Calculated properties

CHGNet 0.3.0 (machine-learned potential) run on NiCu2Zn (space group P4/mmm), -0.8% biaxial strain in the (001) plane finished: volume = 11.9 Å³/atom [observed: unstrained NiCu2Zn (P4/mmm): volume = 12.01 Å³/atom (diffraction)]
r2SCAN meta-GGA run on cubic perovskite cesium lead fluoride, +1% biaxial strain in the (001) plane finished: energy relative to the unstrained cell = 1.142 meV/atom, mean in-plane stress, positive in tension = 1.115 GPa
PET-OMat-S (machine-learned potential) run on PtPdSi2 (space group P21) finished: bulk modulus = 158 GPa
DFT (PBE) run on HfV2IrO8 (space group C2/m) finished: density of states within about 0.4 eV of the Fermi level = 0.419 states/eV per atom, spin polarisation near the Fermi level = 54.08 %, largest spin moment on one atom = 0.480 μB